Computed values

With rev-vdW-DF2, we obtain for α-N (Pa-3) (-3.6% uniaxial strain along [110], other dimensions held) a calculated E_gap of 6.96 eV. Experimentally, N2 (Pa-3) has an optical gap of 8.5 eV (film, 6 K, VUV absorption).

With GGA-PBEsol, we obtain for Ag2MgGeSe2Te2 (No. 1) a density of 5.319 g/cc, an average nearest-neighbor distance of 2.534 Å, an a-axis length of 7.390 Å, a cell parameter along the b axis of 7.497 Å, a cell parameter along the c axis of 8.651 Å and a mean distance between the magnesium site and the 3 closest atoms of 2.651 Å.

Calculations on Fe3Ni2 (P4/mmm) (+1.6% uniaxial strain along [100]) with HSE (remark: doubtful: the cells may be in different spin or electronic states, so their differences needn't come from the stated change) yield a net magnetization of 2.12 μB/atom. In experiments on unstrained Fe0.6Ni0.4 (alloy, Fm-3m), the saturation moment per atom is 1.82 μB.

With r²SCAN, we obtain for Al3Ni4 (No. 139) an atomic volume of 11.9 Å³/atom.

With optB88-vdW, we obtain for SrTa2O6 (No. 123) an atomic volume of 13.9 Å³/atom. When SrTa2O6 (Pnma) is measured, the volume is 13.12 Å³/atom (diffraction).

Calculations on NaAu3ZrTe4 (No. 111) (biaxially strained by -1.2% in the (100) plane) with r²SCAN yield an atomic volume of 30.3 Å³/atom.

Calculations on Ti3NbC2N2 (No. 160) (-3% uniaxial deformation along [11-20]) with GFN1-xTB (tight binding) yield a strain energy of 8.708 meV/atom and a uniaxial tensile stress (negative in compression) of -10.71 GPa.

With OFR2, we obtain for Pt2ZnSn4 (No. 166) (with the lattice vectors of Pt2AuSn4) an average DOS within approximately ±0.2 eV of the Fermi level of 0.342 states/eV per atom.

With r²SCANh, we obtain for InSe (No. 12) (biaxially strained by -1.5% in the (100) plane) (remark: doubtful: the k-points may have missed a band edge, or a crossing of bands) a calculated lowest direct bandgap of 2.273 eV. When unstrained InSe (rhombohedral, R3m) is measured, the smallest direct gap is 1.35 eV.

With r²SCAN, we obtain for Ca4CdPb2 (No. 166) a calculated E_gap of 0.00 eV.

Calculations on TaNbCo4 (No. 216) with GGA-PBEsol yield an atomic volume of 12.2 Å³/atom.

Calculations on Mg4TiAg5 (No. 123) with TM yield an average DOS within approximately ±0.2 eV of the Fermi level of 0.439 states/eV per atom, a DOS spin polarization near EF of 10.47 % and a maximum site-projected spin moment of 0.726 μB.

Calculations on RbCdCl2Br (No. 123) (-1% uniaxial deformation along [001]) with r²SCAN0 yield a calculated lowest direct bandgap of 4.500 eV, a strain energy of 0.644 meV/atom and a uniaxial tensile stress (negative in compression) of -0.545 GPa.

Calculations on CaZn7O8 (No. 156) with MACE-MPA-0+D3(BJ) (machine-learned potential) yield a frequency of the lowest Γ-point optical mode (negative values denote imaginary frequencies) of 77.15 cm-1.

With HSE, we obtain for Ti4Co3IrP4 (No. 215) a strong-absorption onset (α = 10 μm⁻¹) of 2.879 eV, a R at 589 nm of 37.80 %, an index of refraction at 589 nm of 4.193, an index of refraction at 193 nm of 1.560 and an extinction coefficient k at 193 nm of 2.495.

With RPA@r²SCAN, we obtain for NiRu7 (No. 225) a formation energy from the elements of 0.15 eV per atom.